Calculated properties

Within HSE, intermetallic YAg$_2$Zn$_2$ in I4/mmm, tetragonal (+1.2% biaxial strain in the (110) plane) is found to have a density of states within about 0.2 eV of the Fermi level of 0.452 states/eV per atom, an energy relative to the unstrained cell of 2.625 meV/atom and a mean in-plane stress, positive in tension of 1.675 GPa.
Within r2SCAN+rVV10, 2H-MoTe$_2$ (+3.6% shear strain between [11-20] and [0001]) is found to have an energy relative to the unstrained cell of 1.857 meV/atom and a shear stress of 0.624 GPa.
intermetallic Ta$_2$RuAl$_3$ in R-3m, rhombohedral (on the lattice of Hf2RuAl3) was studied in r²SCAN, where its mean distance to the nearest neighbour equals 2.741 Å and its mean distance from the Ta site to its 16 nearest neighbours equals 3.089 Å.
Within GGA-PBEsol, barium copper arsenide (BaCu$_2$As$_2$) in P4/nmm, tetragonal (on the lattice of BaCu2Sb2) is found to have a density of states within about 0.2 eV of the Fermi level of 0.421 states/eV per atom.
Within GGA-PBEsol, ordered Hf$_{0.5}$Zr$_{0.5}$Ni$_2$Al in P-6m2, hexagonal is found to have a lowest optical phonon at the zone centre (negative if imaginary) of 116.0 cm⁻¹, a resistivity from phonons at 300 K (in the basal plane) of 19.35 μΩ cm, a resistivity from phonons at 300 K (along c) of 24.47 μΩ cm, an electron-phonon coupling constant λ of 0.413 and an electrons' mean free path at 300 K of 5.426 nm.
Within GGA-PBEsol, barium calcium antimonide (BaCaSb) in P4/nmm, tetragonal is found to have a resistivity times mean free path, ρλ (along c) of 11.04 10⁻¹⁶ Ω m² and a Poisson's ratio (Hill average) of 0.388.
Within HISS, CdRhNiSn in F-43m is found to have a density of states within about 0.2 eV of the Fermi level of 0.396 states/eV per atom, a mean Fermi velocity of 8.741 10⁵ m/s, a shear modulus (Hill average) of 21.85 GPa, a Young's modulus (Hill average) of 62.72 GPa, an elastic constant C11 of 164.5 GPa and an elastic constant C12 of 160.1 GPa.
ZrPtSSe3 in P3m1 (+2.25% biaxial strain in the (0001) plane) was studied in rVV10, where its density of states within about 0.2 eV of the Fermi level equals 0.145 states/eV per atom, its energy relative to the unstrained cell equals 10.40 meV/atom and its mean in-plane stress, positive in tension equals 3.077 GPa.
Ba$_3$As$_2$Sb in P-62m, hexagonal was studied in r2SCAN+D3(BJ), where its theoretical band gap equals 0.44 eV.
Within r2SCAN+D3(BJ)-ATM, tausonite (SrTiO$_3$) (+3.38% shear strain between [110] and [001]) (remark: without LO-TO splitting) is found to have a highest zone-center phonon of 555 cm⁻¹. Experiment gives unstrained SrTiO3 (cubic perovskite, Pm-3m) a highest zone-centre phonon of 544 cm⁻¹ (single crystal, 300 K, infrared ellipsometry).
Within r2SCAN+rVV10, AlPSiS in P3m1, trigonal is found to have a hole mass (harmonic mean over directions) of 0.554 m_e.
zinc tungsten nitride (ZnWN$_2$) in P6$_3$/mmc, hexagonal was studied in GGA-PBEsol, where its lowest optical phonon at the zone centre (negative if imaginary) equals 49.76 cm⁻¹, its mean electronic relative permittivity equals 12.69 and its long-wavelength refractive index (mean over directions) equals 3.562.
Within MEAM (force field), intermetallic Ti$_3$Al in I4/mmm, tetragonal is found to have a volume of 17.0 Å³ per atom. In the lab, Ti3Al (P63/mmc) shows a volume of 16.72 Å³/atom (300 K, diffraction).
AgCu2AsS4 in Pmn21 was studied in HSE, where its theoretical band gap equals 1.55 eV.
RhPd2Sn in P4/mmm was studied in HSE, where its volume equals 15.6 Å³ per atom.
Within GGA-PBEsol, manganese silicide (Mn$_3$Si$_4$) in I4/mmm, tetragonal is found to have a volume of 10.8 Å³ per atom.
Within DD-PBE0, lanthanum gold oxide (LaAuO$_2$) in R-3m, rhombohedral is found to have a theoretical smallest direct gap of 4.217 eV.
Within r²SCAN, Nb$_4$CN in P-3m1, trigonal is found to have a resistivity from phonons at 300 K (in the basal plane) of 25.06 μΩ cm, a resistivity from phonons at 300 K (along c) of 19.50 μΩ cm, an electron-phonon coupling constant λ of 0.522 and an electrons' mean free path at 300 K of 5.705 nm.
BaMg$_2$AsBi in P3m1, trigonal was studied in B3PW91, where its theoretical band gap equals 1.52 eV.
Within r²SCAN, PdAu in Pmma (remark: without LO-TO splitting) is found to have a highest zone-center phonon of 183 cm⁻¹.
Within LDA, rocksalt GaP is found to have a volume of 16.4 Å³ per atom. Experimentally, GaP (F-43m) has a volume of 20.24 Å³/atom (diffraction).
LiBaN in P42/mmc was studied in PET-MAD-S 1.6 (machine-learned potential) (remark: without LO-TO splitting), where its highest zone-center phonon equals 522 cm⁻¹.
Within TM, TiSn in P63/mmc (on the lattice of TiGe) is found to have a density of states within about 0.2 eV of the Fermi level of 0.681 states/eV per atom and a mean Fermi velocity of 2.930 10⁵ m/s.
HgZn$_2$SSe$_2$ in P3m1, trigonal was studied in Stillinger-Weber (force field), where its elastic constant C44 equals 26.55 GPa, its Poisson's ratio (Hill average) equals 0.327, its longitudinal speed of sound in a polycrystal equals 4.098 km/s, its transverse speed of sound in a polycrystal equals 2.079 km/s and its elastic Debye temperature equals 242.3 K.